Computed values

PBE predicts that Ti2NbAlC2 (P3m1) (at 6 GPa) has a cell length a of 3.076 Å, a length of lattice vector c of 18.48 Å, a D_calc of 5.258 g cm⁻³, an average nearest-neighbor distance of 2.230 Å, a shortest Al–X distance (X in the first shell) of 2.820 Å and a distance from Al to its farthest first-shell neighbor of 3.076 Å.
PBEsol gives CdZnSSe (R3m) (-1% biaxial strain in the (0001) plane) a cell length a of 3.975 Å, a length of lattice vector c of 20.27 Å, a D_calc of 5.185 g cm⁻³, an average nearest-neighbor distance of 2.428 Å, a shortest Zn–X distance (X in the first shell) of 2.392 Å and a distance from Zn to its farthest first-shell neighbor of 2.428 Å.
r²SCAN predicts that YAl3O6 (R3) has a cell length a of 5.019 Å, a length of lattice vector c of 13.18 Å, a D_calc of 4.606 g cm⁻³, an average nearest-neighbor distance of 1.903 Å, a shortest Al–X distance (X in the first shell) of 1.850 Å and a distance from Al to its farthest first-shell neighbor of 1.974 Å.
PBEsol gives MgCuZn (Imma) (-0.8% biaxial strain in the (001) plane) a cell length a of 4.954 Å, a lattice parameter b of 4.999 Å, a length of lattice vector c of 7.066 Å, a D_calc of 5.816 g cm⁻³, an average nearest-neighbor distance of 2.628 Å and a shortest Mg–X distance (X in the first shell) of 2.914 Å.
PBEsol gives Y2PbZrO6 (R32) a cell length a of 5.904 Å, a length of lattice vector c of 14.52 Å, a D_calc of 6.501 g cm⁻³ and an average nearest-neighbor distance of 2.105 Å.
Experimentally, unstrained ZnSe (F-43m) has a density of 5.26 g/cm³ (theoretical density). PBEsol gives 4H-zinc selenide (+1.2% biaxial strain in the (0001) plane) a cell length a of 4.031 Å, a length of lattice vector c of 12.95 Å, a D_calc of 5.260 g cm⁻³, an average nearest-neighbor distance of 2.447 Å, a shortest Se–X distance (X in the first shell) of 2.443 Å and a distance from Se to its farthest first-shell neighbor of 2.459 Å.
Experiment gives unstrained NaScO2 (R-3m) a = 3.166, c = 16.27 Å (diffraction). PBE predicts that O3-NaScO2 (-2.4% uniaxial strain along [0001]) has a cell length a of 3.194 Å, a length of lattice vector c of 16.04 Å, a D_calc of 3.513 g cm⁻³, an average nearest-neighbor distance of 2.216 Å, a shortest O–X distance (X in the first shell) of 2.147 Å and a distance from O to its farthest first-shell neighbor of 2.147 Å.
PBEsol predicts that In2GaAlO4 (P-3m1) has a cell length a of 2.948 Å, a length of lattice vector c of 12.99 Å, a D_calc of 6.626 g cm⁻³ and an average nearest-neighbor distance of 2.041 Å.